Simulation summary

| compound | space group | functional | result | experimental value |
|---|---|---|---|---|
| Cs5AgSb2 | R-3m, No. 166 | r²SCAN+rVV10 shifted to the HSE06 gap | long-wavelength index of refraction 2.58; ε∞ 6.65; refractive index n (λ = 589 nm) 3.41; long-wavelength Δn 0.293; birefringence at a wavelength of 589 nm 0.677; direct absorption edge (α = 1 μm⁻¹) 1.92 eV | - |
| TaW3 | P4/mmm | DFT-r2SCAN | maximum ρλ over the transport axes 11.4 ×10⁻¹⁶ Ω m² | - |
| BiCo3O8 | C2/m | r²SCAN+U | 6s orbital population per Bi atom (occupied states) 1.2; mean energy of the filled bismuth 6s states measured from the valence band edge -8.96 eV; 6p orbital population per Bi atom (occupied states) 1.0; mean energy of the filled bismuth 6p states measured from the valence band edge -4.29 eV; 3d orbital population per Co atom (occupied states) 7.0; mean energy of the filled cobalt 3d states measured from the valence band edge -3.13 eV | - |
| C16H18 | C2/c, No. 15 | r²SCAN+rVV10 shifted to the HSE06 gap | long-wavelength index of refraction 1.78; ε∞ 3.17; refractive index n (λ = 589 nm) 1.82; long-wavelength Δn 0.234; birefringence at a wavelength of 589 nm 0.265; Abbe's number 24 | - |
| Ba4Bi3InO12 | Im-3m, No. 229 | DFT-r2SCAN | Ba-site Vzz -2.91 ×10²¹ V/m²; EFG asymmetry (Ba) 0.00; unsigned quadrupole coupling constant (QCC) of Ba 16.6 MHz; max. NQR freq. (Ba) 8.30 MHz; Bi-site Vzz -11.8 ×10²¹ V/m²; EFG asymmetry (Bi) 0.00 | - |
| Fe2SeS | P4mm, No. 99 | r²SCAN+rVV10 | shear modulus of elasticity 20.6 GPa; elastic modulus (E) 50.5 GPa; Poisson coefficient 0.23; ρ_calc 4.71 g cm⁻³; bulk modulus of elasticity 25.5 GPa; Ranganathan–Ostoja-Starzewski anisotropy index 2.2 | - |
| Ca6Co3ScO12 | C2 | r²SCAN+U | single-crystal elastic constant C46 -0.2 GPa | - |
| Tm3Pd4Ge4 | Immm, No. 71 | DFT-r2SCAN | V/N 18.1 Å³ per atom | volume = 18.25 Å³/atom (diffraction) |
| LiAg2Al | Fm-3m, No. 225 | DFT-r2SCAN | Ag–Al nearest-neighbor distance 2.72 Å; Li–Ag nearest-neighbor distance 2.72 Å | - |
| BaAgAu3 | Cmcm, No. 63 | DFT-r2SCAN | absorptive part ε2 of the interband dielectric function averaged from 800 to 2500 nm 28 | - |
| PdCr6S8 | R-3, No. 148 | DFT-r2SCAN | mh* (ab plane) 1.5 mₑ; c-axis hole mass mh,c 0.61 mₑ | - |
| La3Pd4Al4 | I-43m | DFT-r2SCAN | V/N 21.8 Å³ per atom | - |